Calculated properties

Within hybrid DFT (HSE06), tetragonal LiSrP (space group No. 129) is found to have a cell volume per atom of 21.6 Å³ per atom. Within OFR2, trigonal SrMgAu₂Zn₂ (space group No. 164) is found to have a cell volume per atom of 20.5 Å³ per atom. trigonal Ga₂AlP₂As (space group No. 164) (lattice parameters set to In₂AlP₂As values) was studied in hybrid DFT (HSE06), where its calculated band gap E_g equals 0.00 eV. monoclinic Ag₂Al₂Se₃Te (space group No. 5) ((001)-plane biaxial strain: -2%) was studied in DFT (r2SCAN), where its cell volume per atom equals 25.6 Å³ per atom. Within PET-OMAD-S+D3(BJ) (machine-learned potential), monoclinic YSc₂AlInN₅ (space group No. 8) is found to have a Debye temperature Θ_D from the average sound velocity of 685.9 K. Within rVV10, rhombohedral Ca₂GaAl (space group No. 160) is found to have a calculated density of 2.472 g/cm3, a mean nearest-neighbour distance of 2.839 Å, a lattice constant a of 4.356 Å, a c of 21.69 Å and an average nearest-neighbor distance at the 6-coordinate Ca site of 3.251 Å. Within DFT (LDA), 2H-MoTe2 (space group P63/mmc) is found to have a frequency of the lowest Γ-point optical mode (negative values denote imaginary frequencies) of 28.31 cm^-1. rhombohedral Ga₃AlP₃Sb (space group No. 160) was studied in PET-OMat-S (machine-learned potential), where its G_H equals 38.97 GPa, its aggregate Young's modulus Y (VRH) equals 97.49 GPa, its elastic stiffness constant C11 equals 119.8 GPa, its elastic stiffness constant C12 equals 37.90 GPa, its elastic stiffness constant C13 equals 33.10 GPa and its elastic stiffness constant C33 equals 139.5 GPa. Within DFT (r2SCAN), rhombohedral Ba₂Mg₃Zn (space group No. 166) is found to have a calculated band gap E_g of 0.00 eV. Within DFT-PBEsol, tetragonal Ti₂RuZn (space group No. 123) (+2% uniaxial strain parallel to [001]) is found to have an average DOS within approximately ±0.2 eV of the Fermi level of 0.453 states/eV per atom, a ⟨v_F⟩ of 3.183 10⁵ m/s, an E_strain of 2.142 meV/atom and an applied uniaxial stress (σ > 0 for tension) of 2.256 GPa. hcp Au was studied in DFT (r2SCAN), where its cell volume per atom equals 17.6 Å³ per atom. Experimentally, Au (P63/mmc) has a volume of 17.77 Å³/atom (diffraction). Within hybrid DFT (HSE06), trigonal Cd₃Zn₃SeTe₅ (space group No. 156) (+3% uniaxial deformation along [0001], cell otherwise fixed) (remark: without LO-TO splitting) is found to have a top zone-centre optical mode of 206 cm^-1. Within DFT-PBEsol, CdHg2Zn2O5 (space group R3m) is found to have a cell volume per atom of 14.5 Å³ per atom. Within PET-MAD-S 1.6 (machine-learned potential), monoclinic MgAg₂Al₂ (space group No. 12) ((001)-plane biaxial strain: +1.2%) (remark: without LO-TO splitting) is found to have a top zone-centre optical mode of 328 cm^-1. Within MACE-MPA-0 (machine-learned potential), RbKCdO2 (space group I4mm) is found to have an enthalpy of formation of -1.17 eV/atom. tetragonal Pd₆FeCoAg₄ (space group No. 139) was studied in GAM (remark: not the ground state), where its cell volume per atom equals 16.4 Å³ per atom. monoclinic Sb₄O₂S₂TeSe (space group No. 8) (+1% uniaxial strain parallel to [010]) was studied in DD-RSH-CAM, where its calculated minimum direct energy gap equals 1.356 eV. Within rSCAN, monoclinic Rb₂HfBr₄I₂ (space group No. 12) is found to have a cell volume per atom of 38.0 Å³ per atom. Within WC, Li7TaO6 (space group R3) (+2.4% uniaxial strain along [0001]) is found to have an E_strain of 2.172 meV/atom and an applied uniaxial stress (σ > 0 for tension) of 3.099 GPa. Within DFT (r2SCAN), hexagonal TiPdGe (space group No. 189) is found to have an average DOS within approximately ±0.4 eV of the Fermi level of 0.579 states/eV per atom. rhombohedral CuSc₂O (space group No. 160) ((0001)-plane biaxial strain: +1.5%) was studied in SevenNet-0 (machine-learned potential), where its cell volume per atom equals 14.2 Å³ per atom. monoclinic AgGaSO₅ (space group No. 15) was studied in DFT (r2SCAN), where its harmonic mean of the directional hole effective masses equals 3.534 mₑ. monoclinic Ga₂AlInAs₃Sb (space group No. 8) ((100)-plane biaxial strain: -1%) was studied in DFT (r2SCAN), where its lattice constant a equals 8.331 Å, its lattice parameter b equals 8.261 Å, its c equals 7.126 Å, its calculated density equals 5.167 g/cm3, its mean nearest-neighbour distance equals 2.490 Å and its shortest Al–neighbor distance in the first coordination shell equals 2.440 Å. rhombohedral Pb₂TeBr₂ (space group No. 166) was studied in DFT (LDA) (remark: without LO-TO splitting), where its top zone-centre optical mode equals 136 cm^-1.